First-principles data

compound, space group, system, method, remark, result, experiment
SnSi6C7, "R3m, No. 160", (11-20) in-plane biaxial strain of +2%, MACE-MPA-0 (machine-learned potential), -, mean atomic volume 12 Å³ per atom, -
MoReS4, -, 2D slab, PBE, -, work function φ 4.5 eV, -
In2CO, "P3m1, No. 156", -, r2SCAN, -, D(EF) 0.181 states/eV per atom; average electron speed at the Fermi level 4.306 10⁵ m/s, -
Ru2IrAg, "Pmm2, No. 25", (001) in-plane biaxial strain of +1%, PBEsol, -, longest center-to-vertex distance in the Ru coordination polyhedron 2.998 Å; strain component in the direction normal to (001) -0.945 %, -
BVO4, "I-4, No. 82", +1.6% uniaxial deformation along [110], PBEsol, -, minimum optical phonon frequency ω_min at the Γ point (imaginary modes negative) 63.58 cm^-1; ⟨ε∞⟩ 3.527; orientationally averaged refractive index in the long-wavelength limit 1.878, -
CsCl-type ruthenium aluminide, -, -3% uniaxial deformation along [001], LDA, -, minimum optical phonon frequency ω_min at the Γ point (imaginary modes negative) 321.4 cm^-1, -
Nb3CN2, C2/m, -, PET-MAD-S 1.6 (machine-learned potential), -, formation enthalpy -1.0 eV atom⁻¹, -
MnFeAs, "P-62m, No. 189", external pressure of 6 GPa, PBE, -, net spin moment 1.4 μB/atom, -
YAlGa2N4, "I-4, No. 82", "uniaxial ε_[001] = +1.6%, ε⊥ = 0", r2SCAN, -, computed direct band gap 2.862 eV, -
R8 germanium, -, "(0001) plane strained biaxially by +3%, remaining dimensions unchanged", GFN1-xTB (tight binding), -, average DOS within approximately ±0.2 eV of the Fermi level 0.098 states/eV per atom; E(ε) − E(0) 17.34 meV atom⁻¹; mean in-plane stress σ∥ (positive = tensile) 3.658 GPa, -
famatinite (Cu3SbS4), -, -, PBEsol, -, mean atomic volume 19 Å³ per atom, volume = 19.55 Å³/atom (diffraction)
PbGe4Se2Te3, "Cm, No. 8", -, LAK, -, harmonic average of the effective mass of holes over crystal directions 0.068 m₀, -
IrPtSi2, "Pmn21, No. 31", -, PBE, -, mean atomic volume 15 Å³ per atom, -
BiRuO3, R3c, -1.2% biaxial strain in the (0001) plane, vdW-DF-cx, -, average DOS within approximately ±0.2 eV of the Fermi level 0.700 states/eV per atom, -
SnGe3, P-4m2, Pmm2 order, LDA, doubtful: it includes the strain energy of another functional's geometry, E − E(P-4m2 ordering) -0.066 meV atom⁻¹, -
RuCuAl4, "P4/nmm, No. 129", (001) in-plane biaxial strain of +2%, PET-OMat-S (machine-learned potential), -, minimum optical phonon frequency ω_min at the Γ point (imaginary modes negative) -45.48 cm^-1, -